Calculated properties

cadmium selenide (CdSe), (110)-oriented film, thickness ≈ 9 Å, S substituted for the outermost Se by HSE06@PBE => computed Eg^dir 2.071 eV
gallium phosphide (GaP), (110) surface plane, 9.7 Å thick by HSE06@PBE => computed Eg^dir 2.406 eV; vs experimental value: bulk GaP (zincblende, F-43m): smallest direct gap 2.8 eV (0 K)
In2AlP2As (Imm2), (100) surface plane, 4.2 Å thick by HSE06@PBE => computed Eg^dir 2.671 eV
GeTe, (100)-oriented film, thickness ≈ 12 Å, Pb substituted for the outermost Ge by HSE03 => computed Eg^dir 0.721 eV
SnGe3 (P3m1), (11-20) surface, 6.2 Å film, hydrogen-capped by rSCAN => computed Eg^dir 2.237 eV
cubic CsO4Cl (F-43m) by PBE+D3 (remark: doubtful: the cell's symmetry or starting geometry may have kept it from a lower structure) => computed Eg^dir 5.403 eV
indium aluminum nitride (InAl3N4) (P3m1), (11-20) surface plane, 6.4 Å thick by HSE06@PBE => computed Eg^dir 2.616 eV
potassium yttrium sulfide (KYS2) (R-3m), (11-20) surface plane, 6.1 Å thick by r2SCAN+D3(BJ) => computed Eg^dir 2.158 eV
β-GaAlO3 by DFT-LDA => computed Eg^dir 3.389 eV; vs experimental value: GaAlO3 (alloy, R-3c): band gap 6.45 eV (film, XPS energy-loss onset)
scandium aluminum nitride (ScAlN2) (P4/mmm), (110) surface plane, 8.6 Å thick by HSE06 hybrid DFT => computed Eg^dir 2.518 eV
tantalum oxide (Ta2O5) (Cmmm), (010) surface plane, 6.6 Å thick by HSE06@PBE => computed Eg^dir 4.732 eV; vs experimental value: bulk Ta2O5 (Amm2): band gap 4.0 eV (powder, diffuse reflectance)
BaSrF4 (P4/nmm), (100) surface, 4.2 Å film by GGA-PBE => computed Eg^dir 5.775 eV
lead cadmium sulfide (PbCd4S5) (C2/m) by PBE0@PBE => computed Eg^dir 3.024 eV
LaOBiTe2 (P4/nmm), (110) surface plane, 4.2 Å thick by HSE06 hybrid DFT (remark: doubtful: the cells may differ in a second way, such as a distortion that only some of them made, so their differences needn't come from the stated change) => computed Eg^dir 1.267 eV
BiSb3Se2Te4 (Cm), 2D sheet, 2-layer stack by HSE06 hybrid DFT => computed Eg^dir 0.710 eV
ZrSSe (C2/m), 2D sheet, 1L by r2SCAN+D3(BJ) => computed Eg^dir 1.015 eV